DFT results

Compound	Space group	System	Theory	Calculated band gap [eV]	experiment
TaV3Sn4	Amm2, No. 38	-	r2SCAN+SOC	0.00	-
WS2O	P6/mmm, No. 191	-	SOGGA	0.00	-
1T-hafnium disulfide	-	at 2 gigapascals	DD-PBE0	1.38	HfS2 (P-3m1): band gap 2.06 eV (an indirect gap, at 20 K, by optical transmittance and thermoreflectance, on a single crystal)
Ta3AlC2	P63/mmc	+0.5% uniaxial strain along [0001]	LDA	0.00	-
ZnAgCu	P3m1, No. 156	-	AM05	0.00	-
MnPtNi4	Cmmm, No. 65	uniaxial strain ε = +0.75% along [100]	HSE06	0.00	-
Be2F3I	Cm, No. 8	-	HSE06+D3	6.08	-
Cd3Hg2Zn3S8	P3m1, No. 156	under biaxial strain of -1% in the (0001) plane	EV93	1.22	-
LaNiO2	P4/mmm	-0.8% biaxial strain in the (001) plane	HSEsol	0.00	-
PtS	P42/mmc	+0.75% shear strain between [001] and [100]	HSE06	1.64	unstrained PtS (P42/mmc): band gap 0.64 eV (thermal gap)
ordered Mg0.4Hg0.6Te	I-4m2, No. 119	-	HSE06	1.05	-
EuZnSi	P63/mmc, No. 194	-	HSE06	0.00	-